First-principles data

## Heusler ZrAu<sub>2</sub>In
SevenNet-l3i5 (machine-learned potential) results
remark: without LO-TO splitting
highest optical phonon frequency at Γ: 111 cm-1

## ordered Mg<sub>0.4</sub>Zn<sub>0.6</sub>O [R3m]
r2SCAN results
remark: without LO-TO splitting
highest optical phonon frequency at Γ: 634 cm-1

## γ-TiCu [P4/nmm]
LDA results
remark: without LO-TO splitting
highest optical phonon frequency at Γ: 320 cm-1

## CaRhSi<sub>3</sub> [I4mm]
PET-OMAD-S (machine-learned potential) results
remark: without LO-TO splitting
highest optical phonon frequency at Γ: 370 cm-1

## LaCo2Sn2B [P4/mmm]
PBEsol results
remark: doubtful: it relaxed to a cell whose proportions differ from the given one's by over 8%; without LO-TO splitting
highest optical phonon frequency at Γ: 416 cm-1

## PbGe4SeTe4 [I4/mmm]
r2SCAN results
remark: without LO-TO splitting
highest optical phonon frequency at Γ: 143 cm-1

## ordered MgS<sub>0.5</sub>Te<sub>0.5</sub> [P3m1], biaxially strained by +2.25% in the (0001) plane
CAM-B3LYP results
remark: without LO-TO splitting
highest optical phonon frequency at Γ: 341 cm-1

## double perovskite Ba<sub>2</sub>ZnWO<sub>6</sub>, biaxially strained by +2.4% in the (110) plane
HSE06 results
remark: without LO-TO splitting
highest optical phonon frequency at Γ: 814 cm-1
experiment: unstrained Ba2ZnWO6 (Fm-3m): highest zone-centre phonon = 822 cm⁻¹ (powder, Raman)

## Ta<sub>5</sub>Fe [P4/mmm], biaxially strained by -1.2% in the (100) plane
PET-OMat-S (machine-learned potential) results
remark: without LO-TO splitting
highest optical phonon frequency at Γ: 217 cm-1

## Zr<sub>2</sub>Ir<sub>3</sub>Al<sub>2</sub> [R-3m]
PET-OMat-S (machine-learned potential) results
remark: without LO-TO splitting
highest optical phonon frequency at Γ: 342 cm-1

## Sr2LiO2Br [R-3m]
PBEsol results
remark: without LO-TO splitting
highest optical phonon frequency at Γ: 794 cm-1

## MgIrGa [I4mm], biaxially strained by +1% in the (001) plane
PET-OMat-S (machine-learned potential) results
remark: without LO-TO splitting
highest optical phonon frequency at Γ: 306 cm-1